Formula & Space group & System & Theory & Result & lab value \\
\hline
RbSrCl3 & Pnma, no. 62 & - & r2SCAN+U, at the ground state's structure & estimated E_CBM − E_5d for Eu²⁺ 0.74 eV & - \\
LiGaGe3P4 & P2_1/m, no. 11 & - & r2SCAN meta-GGA & enthalpy of formation -0.2 eV/atom & - \\
WO3 & Pmn2_1, no. 31 & - & r2SCAN meta-GGA & calculated minimum direct energy gap 2.98 eV & WO3 (P21/c): smallest direct gap = 3.5 eV (direct optical gap, photoelectrochemical) \\
hexagonal Li2O2 & - & - & HSE06 hybrid DFT & calculated energy band gap 4.7 eV & optical gap = 3.0 eV (powder, 295 K, UV/Vis diffuse reflectance) \\
LiBiO2(OH)2 & Pm & - & r2SCAN+D4 & bulk modulus B0 62 GPa & - \\
LaSi2 & P4_2/mmc, no. 131 & (112) face & r2SCAN meta-GGA & surface energy per unit area 0.7 J/m² & - \\
Sr2TaO4Cl & Pbcm & La on Sr's site & the study of a defect in HSE06 (with r2SCAN's lattice and size correction) & La donor level below the conduction band minimum (HSE06) 0.81 eV; defect acceptor charge transition level (CTL) relative to EV from the HSE06 hybrid functional 5.33 eV; deepest defect transition level measured from the nearer of the VBM and CBM (HSE06) 0.81 eV & - \\
Li2Pt8Cu5 & P2/m & - & r2SCAN meta-GGA & V/N 14 Å³ per atom & - \\
Cu3Sc2GaO6 & P6_3/mcm, no. 193 & - & r2SCAN meta-GGA & calculated energy band gap 2.3 eV & - \\
Sc2Be3C3 & P63/mcm & - & r2SCAN meta-GGA & magnetic moment 0.0 μB/atom & - \\
Pr2PdSn6 & Cmmm, no. 65 & (101) face & r2SCAN meta-GGA & work function φ 3.9 eV & - \\
Hf3Cu4Sn4 & P-43m, no. 215 & (110) face & r2SCAN meta-GGA & surface energy per unit area 1.6 J/m² & - \\